ordered Cd$_{0.5}$Zn$_{0.5}$Te (P3m1) | PBEsol | bulk modulus B 45 GPa
HfAl$_{2}$ (Fd-3m) | r2SCAN | bulk modulus B 129 GPa
ordered Ga$_{0.25}$Al$_{0.75}$As$_{0.25}$Sb$_{0.75}$ (Cm) | PET-MAD-S 1.6 (machine-learned potential) | bulk modulus B 54 GPa
PbMgSSe (Pmm2) | PET-OMAD-S (machine-learned potential) | bulk modulus B 36 GPa
Cu3Au-type NbIr$_{3}$ | vdW-DF-cx | bulk modulus B 351 GPa
CsPbCl$_{3}$ (Pm-3m), on the lattice of CsPbBr3 | PET-OMat-S (machine-learned potential) | bulk modulus B 10 GPa [expt.: unstrained CsPbCl3 (3D perovskite, Pnma): bulk modulus = 25.4 GPa (single crystal, equation-of-state fit to published single-crystal X-ray data)]
CdPdO$_{2}$ (P4/mmm) | PBEsol | bulk modulus B 150 GPa
PbMg4Se5 (Imm2) | MACE-MPA-0 (machine-learned potential) | bulk modulus B 40 GPa
CdNiO$_{2}$ (Fd-3m) | MACE-MPA-0 (machine-learned potential) | bulk modulus B 174 GPa
La$_{2}$MgPb (P6$_{3}$/mmc) | MACE-MPA-0 (machine-learned potential) | bulk modulus B 38 GPa
ordered HgSe$_{0.5}$Te$_{0.5}$ (P3m1) | SevenNet-l3i5 (machine-learned potential) | bulk modulus B 37 GPa
GaInSiGeO$_{7}$ (P1) | MACE-MPA-0 (machine-learned potential) | bulk modulus B 133 GPa